Simulation summary

## tephroite (dimanganese silicate)
vdW-DF-cx results
volume: 11 Å³/atom
experimental value: volume = 11.62 Å³/atom (diffraction)

## bowieite (dirhodium trisulfide)
RPBE results
volume: 16 Å³/atom
experimental value: volume = 15.54 Å³/atom (diffraction)

## Ni2Mo3O8 [P63mc]
revTPSS results
formation energy: -1.5 eV/atom

## LHO pyrochlore
revPBE results
highest phonon at Γ with LO-TO splitting: 717 cm⁻¹

## AlB2-type ZrB2 [P6/mmm]
rev-vdW-DF2 results
lattice constant a: 3.164 Å
lattice constant c: 3.538 Å
experimental value: a = 3.2, c = 3.5 Å (hexagonal)

## Ti2AlN [P63/mmc]
LAK results
longitudinal speed of sound: 8.98 km/s
transverse speed of sound: 5.57 km/s
Debye temperature: 772 K
experimental value: longitudinal speed of sound = 8.553 km/s (polycrystal, resonant ultrasound spectroscopy), transverse speed of sound = 5.328 km/s (polycrystal, resonant ultrasound spectroscopy), Debye temperature = 730 K (polycrystal, from elastic constants, ultrasonic pulse echo)

## Fe2MnSi [#225]
revPBE+D3 results
volume: 11 Å³/atom
experimental value: volume = 10.92 Å³/atom (diffraction)

## rhenium tetraboride [#194]
optB88-vdW results
bulk modulus: 303 GPa

## C15 ZrFe2 [Fd-3m]
GGA-PBE results
lattice constant a: 7.029 Å
experimental value: a = 7.074 Å (C15 Laves, polycrystal, X-ray diffraction)

## alpha-samarium metal
HSE results
remark: 4f moments left out
spin moment of Sm: 0.28 μB
experimental value: ordered moment = 0.1 μB (rhombohedral, for Sm)

## Cs2Cd3Te4 [#72]
PBE0 results
lattice constant a: 6.851 Å
lattice constant b: 13.295 Å
lattice constant c: 15.717 Å
experimental value: a = 6.667, b = 13.01, c = 15.39 Å (diffraction, on the paper's own axes)

## antifluorite disodium sulfide
rVV10 results
volume: 23 Å³/atom
experimental value: volume = 23.39 Å³/atom (diffraction)

## antifluorite disodium selenide
HSE results
calculated band gap: 3.0 eV

## orthorhombic YFeO3 [Pnma]
revPBE results
static dielectric constant: 56

## rock-salt LiCl [Fm-3m]
PBE0 results
calculated least direct gap: 8.50 eV
experimental value: band gap = 9.5 eV (rock-salt, approximate)

## LiBa4Ga5Se12 [#114]
vdW-DF-cx results
formation energy: -1.2 eV/atom